Calculated properties

r2SCAN gives the Ni-Ag-Cu compound Ni2AgCu5 [C2/m, monoclinic] an E_f of 0.10 eV atom⁻¹. r2SCAN predicts that the titanium zirconium indium carbide Ti3ZrIn2C2 [P-3m1, trigonal] has an electronic density of states near the Fermi level (within about 0.4 eV) of 0.345 states/eV per atom. PBEsol gives RuCo2GeSi2 [Amm2, orthorhombic] (+1% [001] uniaxial strain) a distance from Si to its farthest first-shell neighbor of 2.891 angstrom and a ⟨ε_⊥⟩ of -0.356 %. PBEsol predicts that the calcium thallium arsenide CaTl2As2 [P63/mmc, hexagonal] has an electronic density of states near the Fermi level (within about 0.2 eV) of 0.086 states/eV per atom, a Voigt–Reuss–Hill shear modulus of 22.93 GPa, a VRH-averaged elastic modulus E of 58.46 GPa, an elastic constant C11 of 78.28 GPa, an elastic constant C12 of 24.35 GPa and an elastic constant C13 of 27.03 GPa. SCAN gives GaAlBP3 [Cm, monoclinic] a cell volume per atom of 17.2 Å³/atom. r2SCAN gives the U-Pd-Sn compound UPdSn [P63/mmc, hexagonal] an electronic density of states near the Fermi level (within about 0.2 eV) of 0.665 states/eV per atom, a spin polarisation in the vicinity of the Fermi level of 39.01 % and a largest on-site spin moment of 2.806 μB. Experimentally, UPdSn (GaGeLi type, P63mc) has an ordered moment of 2 μB (for U, approximate value). PBEsol gives hexagonal BaTiSe3 a cell volume per atom of 24.7 Å³/atom. PBEsol predicts that La2PbHfO6 [R3] (on the lattice of La2PbTiO6) has a calculated energy gap of 3.04 eV. PBEsol gives the molybdenum carbide Mo4C3 [R-3m, rhombohedral] an elastic constant C33 of 484.6 GPa, an elastic constant C44 of 104.4 GPa, a Poisson's ratio (Voigt–Reuss–Hill average) of 0.302, a longitudinal acoustic velocity (polycrystalline average) of 7.202 km s⁻¹, a v_t (polycrystal) of 3.832 km s⁻¹ and a Debye characteristic temperature from elastic data of 569.9 K. PBEsol gives HfSiO4 [F-43m, cubic] (-2.4% [110] uniaxial strain) (remark: without LO-TO splitting) a highest optical phonon frequency at Γ of 1070 cm⁻¹. As measured, unstrained HfSiO4 (I41/amd) has a highest zone-centre phonon of 1022 cm⁻¹ (powder, Raman spectroscopy). r2SCAN predicts that the magnesium germanide Mg2Ge3 [C2/m, monoclinic] has an average distance from the Ge site to its first coordination shell of 2.840 angstrom. r2SCAN gives the Ta-Nb-Mo compound Ta2NbMo6 [C2/m, monoclinic] an E_f of -0.11 eV atom⁻¹. LDA predicts that the Sc-Zn-Al-Sn compound ScZnAlSn [Pmmm, orthorhombic] has a cell volume per atom of 17.7 Å³/atom. rev-vdW-DF2 gives SiSb4Se7 [P-3m1] (on the lattice of SiSb4Te7) an electronic density of states near the Fermi level (within about 0.4 eV) of 0.337 states/eV per atom, an elastic constant C11 of 48.78 GPa, an elastic constant C12 of 4.81 GPa, an elastic constant C13 of -4.35 GPa, an elastic constant C33 of -6.77 GPa and an elastic constant C44 of 3.04 GPa. r2SCAN predicts that the hafnium ruthenium chloride HfRuCl6 [P-31m, trigonal] (remark: doubtful: it includes the strain energy of another functional's geometry) has an E_f of -1.55 eV atom⁻¹. HSE06 gives the lutetium indium chromium oxide LuInCr2O8 [P-3m1, trigonal] a calculated energy gap of 2.27 eV. SevenNet-0+D3(BJ) (machine-learned potential) gives the zirconium titanium nickel silicide ZrTiNi2Si2 [R3m, rhombohedral] a Voigt–Reuss–Hill shear modulus of 40.17 GPa, a VRH-averaged elastic modulus E of 110.6 GPa, an elastic constant C11 of 201.8 GPa, an elastic constant C12 of 120.2 GPa, an elastic constant C13 of 126.3 GPa and an elastic constant C33 of 195.4 GPa. HSE06 predicts that the rhodium nickel platinum germanide Rh4Ni3PtGe4 [P-43m, cubic] (pressurized to 12 GPa) has a cell volume per atom of 13.8 Å³/atom. HSE06 predicts that the Nb-Cu compound NbCu7 [Fm-3m, cubic] (remark: doubtful) has a K_0 of 123 GPa. SCAN+rVV10 predicts that Ru5Co2Ni [R-3m] has a net magnetization of 0.94 Bohr magnetons per atom. Hartree-Fock gives CaSbO3 [R-3, rhombohedral] a strong-absorption onset (α = 10 μm⁻¹) of 9.619 eV, a R(589 nm) of 7.336 %, a refractive index n (λ = 589 nm) of 1.743, a k (589 nm) of 0.000, a refractive index n (λ = 193 nm) of 1.879 and a k (193 nm) of 0.000. HSE06+D3 gives C4H6N6O3 [C2/c] (at 1 GPa) a cell volume per atom of 9.1 Å³/atom. Measurements on C4H6N6O3 (C2/c) at ambient pressure find a volume of 9.76 Å³/atom (100 K, diffraction). r2SCAN gives In2SbAs [P-4m2, tetragonal] (-1% [110] uniaxial strain) a lattice parameter a of 4.481 angstrom, a length of lattice vector c of 12.65 angstrom, a mass density of 5.573 g/cc, an avg. NN distance r_NN of 2.727 angstrom, a shortest Sb–neighbor distance in the first coordination shell of 2.807 angstrom and a distance from Sb to its farthest first-shell neighbor of 2.810 angstrom. r2SCAN predicts that the Cu-Au compound CuAu5 [C2/m, monoclinic] has a cell volume per atom of 16.7 Å³/atom.